Simulation summary

tetragonal KAg₂SbS₄ [I4̄2m, no. 121] / vdW-DF3-opt2 / V/N 25 Å3/atom [lab value: volume 25.01 Å³/atom (diffraction)]
NbF5 [C2/m] / PBE0 (remark: it relaxed far from the starting structure) / V/N 19 Å3/atom [lab value: volume 14.72 Å³/atom (diffraction)]